DFT results

Calculations on AlSc₅N₆ [C2/m] (biaxial ε∥ = -1%, (001) plane) with PET-OMat-S (machine-learned potential) yield an E(ε) − E(0) of 2.970 meV per atom and an average in-plane normal stress (+ tensile, − compressive) of -4.362 GPa.
With HSE06@PBE, we obtain for an atomically thin sheet of PtSe₂ (+1% in-plane uniaxial strain perpendicular to the shortest lattice vector) a VBM depth below vacuum of 6.05 eV.
Calculations on Mo₂WZrN₄ [P3̄m1] (biaxial ε∥ = -1.2%, (0001) plane) with GGA-PBE yield an atomic volume of 10.4 Å3/atom.
Calculations on CrMoC₂ [P6₃/mmc] (biaxial ε∥ = -1%, (0001) plane) with GGA-PBEsol yield an atomic volume of 9.0 Å3/atom.
Calculations on AlTi₃B₂ [P6₃/mmc] with GGA-PBE yield a theoretical density of 3.829 g/cm^3, an average distance from each atom to its closest neighbor of 2.325 Å, a cell length a of 3.138 Å, a cell length c of 19.54 Å and a mean distance d_avg of the 6 nearest atoms from the B site of 2.227 Å.
Calculations on an atomically thin sheet of NaF₂ with HSEsol (remark: doubtful: this k-mesh is coarse for a metal) yield a WF of 6.78 eV.
Calculations on Sn₂Ag₂Au [Aea2] with GGA-PBEsol yield a density of states within about 0.2 eV of the Fermi energy of 0.299 states/eV per atom.
Calculations on TlCsIBr [P4/mmm] with GGA-PBE yield a theoretical density of 4.566 g/cm^3, an average distance from each atom to its closest neighbor of 3.574 Å, a cell length a of 5.261 Å, a cell length c of 7.148 Å and a mean first-shell distance ⟨R⟩ for the I site of 3.574 Å.
With GGA-PBE, we obtain for Cd₃STe₂ [Cm] (biaxial ε∥ = -2.4%, (001) plane) (remark: doubtful: the gap is so narrow that the bands may be inverted) a hole eff. mass (directional harmonic avg.) of 0.124 mₑ.
With CHGNet 0.3.0 (machine-learned potential), we obtain for fcc Ir [Fm-3m] a polycrystalline P-wave velocity of 4.542 km/s, a S-wave velocity of the polycrystalline material of 1.866 km/s and a ΘD (elastic) of 257.5 K. Measurements on Ir (Fm-3m) find a longitudinal speed of sound of 5.32 km/s (polycrystal), a transverse speed of sound of 3.14 km/s (cubic, 0 K) and a Debye temperature of 420 K (cubic).
Calculations on Nb₃Ta₃CN₂ [P3m1] with MACE-MPA-0 (machine-learned potential) (remark: without LO-TO splitting) yield a highest phonon wavenumber at q = 0 (without LO–TO splitting) of 566 cm^-1.
With SevenNet-0 (machine-learned potential), we obtain for TaN [P-62m] an atomic volume of 11.5 Å3/atom. Measurements on it find a volume of 11.34 Å³/atom (diffraction).
With PET-OMat-S (machine-learned potential), we obtain for CdSiN₂ [R3m] a lowest ω_opt(Γ) (< 0 if imaginary) of 112.9 cm^-1.
Calculations on P-AuBr (-3% uniaxial deformation along [100]) with vdW-DF-cx yield a lowest ω_opt(Γ) (< 0 if imaginary) of 11.75 cm^-1.
Calculations on TiBaO₃ [Amm2] (biaxial ε∥ = -2%, (001) plane) with optB88-vdW yield an E(ε) − E(0) of 12.19 meV per atom and an average in-plane normal stress (+ tensile, − compressive) of -7.323 GPa.
With GGA-PBE, we obtain for NbTiZrN₃ [I4mm] (biaxial ε∥ = -1%, (001) plane) a density of states within about 0.2 eV of the Fermi energy of 0.425 states/eV per atom, an E(ε) − E(0) of 4.603 meV per atom and an average in-plane normal stress (+ tensile, − compressive) of -6.843 GPa.